crystal  space group  system  lab value  method  result
cesium oxide Cs2O  P-3m1  -  -  the Bethe-Salpeter equation (on r2SCAN's bands)  lowest singlet exciton binding energy from the Bethe–Salpeter equation 0.483 eV; energy spacing from the lowest singlet exciton (S_1) to the first nondark one 0.000 meV; exciton singlet–triplet splitting 30.0 meV
tin sulfide SnS2  P42/nmc  (001) slab  SnS2 (2H polytype, hexagonal layered, P-3m1): ionisation energy = 6.44 eV (single crystal, (001) face, 300 K, XPS valence band and secondary electron cut-off), electron affinity = 4.16 eV (single crystal, (001) face, 300 K, IPES and XPS secondary electron cut-off)  r2SCAN+rVV10  ionisation potential from a semi-local functional 6.36 eV; semilocal electron affinity χ = E_vac − E_C 4.93 eV
lanthanum copper beryllium sulfide La3CuBeS6  P63  -  -  r2SCAN meta-GGA  shear modulus μ 20 GPa; tensile modulus 53 GPa
manganese chloride MnCl2  Pmmn  -  MnCl2 (R-3m): cohesive energy = 3.5 eV per atom (heats of formation); MnCl2 (scacchite, R-3m): density = 2.98 g/cm³ (specific gravity)  r2SCAN+rVV10  density ρ 3.08 g cm⁻³; energy of cohesion 3.65 eV per atom
AlSb grown at 900 °C (anion share 1) with Mg at a doping level of 10^19.5 cm⁻³  -  -  -  Ours   (r2SCAN)  log10 of the hole concentration in cm⁻³ 19.50; log10 of the compensating charge density in e/cm³ 17.18; dopant supersaturation -0.319 eV
La2LiCCl2  P-3m1  -  -  r2SCAN meta-GGA  V/N 21.6 Å^3/atom
strontium copper scandium telluride SrCuScTe3  Cmcm  -  -  r2SCAN+rVV10  formation energy per atom -1.31 eV per atom
potassium chloride KCl3  Pnma  -  -  G0W0@r2SCAN, before the exciton  computed G0W0 band gap without excitonic effects 5.45 eV